Simulation summary

Formula, Space group, Functional, Remark, Average volume per atom [Å3/atom], expt.
silver gold vanadium selenide Ag2AuVSe4, P-42m, PBEsol, doubtful: two programs disagree under PBEsol, 27.2, -
Ni2AuZn, Pmmn, PET-OMat-S (machine-learned potential), -, 13.2, -
Sr3LiIn2 intermetallic, P2/m, MACE-MPA-0 (machine-learned potential), -, 34.7, -
barium iridium oxide Ba2IrO4, I4/mmm, PBEsol, -, 15.0, -
ordered Mg0.5Cd0.5S0.5Te0.25Se0.25, P4/mmm, PET-MAD-S 1.6 (machine-learned potential), -, 22.1, -
Ti2NiPtAl10 intermetallic, I4/mmm, PET-OMat-S (machine-learned potential), -, 16.1, -
μ-Ta6Fe7, -, r²SCAN, -, 14.3, -
Mg4Ga2BiSbN8, Pm, PBEsol, -, 13.3, -
RuCu4Ni4, I4/mmm, r²SCAN, -, 11.4, -
Rb2NiSb2, Cmcm, r2SCAN+rVV10, -, 33.2, -
KBiSTe, R3m, PBEsol, -, 31.0, -
TlSbO4, Cmmm, r²SCAN, -, 13.2, -
nickel lead germanide Ni9Pb2Ge, P-3m1, PBEsol, -, 12.5, -
hafnium disilicide, P21/m, HSE06, -, 16.2, HfSi2 (Cmcm): volume = 16.23 Å³/atom (diffraction)
In3P2Sb, Pmm2, PBEsol, -, 28.2, -
tantalum ruthenium silicide TaRuSi, Pnma, PET-MAD-S 1.6 (machine-learned potential), -, 14.5, -